Simulation summary

We ran DFT-r2SCAN on metallic silver [No. 166] (-1.5% uniaxial strain along [1-100]) and found that its unit-cell edge length c is 21.60 Å, its theoretical density is 10.38 g/cc, its average nearest-neighbor distance ⟨dNN⟩ is 2.863 Å, its minimum first-shell distance around Ag is 2.863 Å, its maximum distance from Ag to its first-shell neighbors is 2.934 Å and its mean transverse strain ε_trans is 0.584 %. Measurements on unstrained Ag (Fm-3m) find a density of 10.5 g/cm³ (pure). We ran DFT (LDA) on TaVN2 [P-6] (at 4.5 GPa) and found that its volume is 9.9 Å^3/atom. When SnSi3S8 [Pmmm] is calculated with DFT-PBEsol, the enthalpy of formation is -0.31 eV atom⁻¹. We ran DFT-PBEsol on ordered Ba0.75Sr0.25SnO3 [No. 25] (-1.2% uniaxial strain along [100]) and found that its maximum distance from Sr to its first-shell neighbors is 3.241 Å and its mean transverse strain ε_trans is 0.290 %. We ran PET-OMat-S (machine-learned potential) on Sn4GeSi7 [No. 8] (-1% uniaxial strain along [010]) and found that its volume is 25.3 Å^3/atom. We ran GFN1-xTB (tight binding) on ordered Si0.375Ge0.625 [No. 25] (+1.5% biaxial strain in the (100) plane) and found that its strain energy is 4.577 meV atom⁻¹ and its average in-plane stress (σxx + σyy)/2 (tensile > 0) is 2.047 GPa. We ran CHGNet 0.3.0 (machine-learned potential) on lithium nickel dioxide [No. 123] (on the lattice of LiTiO2) and found that its bulk modulus B is 100 GPa. We ran DFT (LDA) on a sheet of ZrSnS4 (remark: doubtful: the gap is so narrow that the bands may be crossed or inverted) and found that its calculated minimum vertical band gap is 0.800 eV. When β-Si3N4 [P63/m] is calculated with SevenNet-l3i5 (machine-learned potential), the enthalpy of formation is -1.14 eV atom⁻¹. In experiments on it, the formation enthalpy is -828 kJ/mol (powder, 298.15 K, fluorine combustion calorimetry). We ran vdW-DF-C09 on SrSnNb2O6 [No. 123] and found that its volume is 13.1 Å^3/atom. We ran DFT-PBE on CaAl2Si2-type BaMg2As2 [P-3m1] and found that its Voigt–Reuss–Hill shear modulus is 33.01 GPa, its Young's modulus (Voigt–Reuss–Hill average) is 79.62 GPa, its c11 is 86.69 GPa, its c12 is 24.24 GPa and its c13 is 24.09 GPa. We ran DFT-PBE on MoFe [No. 166] (remark: not the ground state) and found that its near-Fermi-level density of states (DOS, window half-width ≈ 0.2 eV) is 1.256 states/eV per atom, its Fermi velocity averaged over the Fermi surface is 3.956 10⁵ m/s, its spin polarisation near the Fermi level is -15.14 % and its max. atomic spin moment ms is 1.600 Bohr magnetons.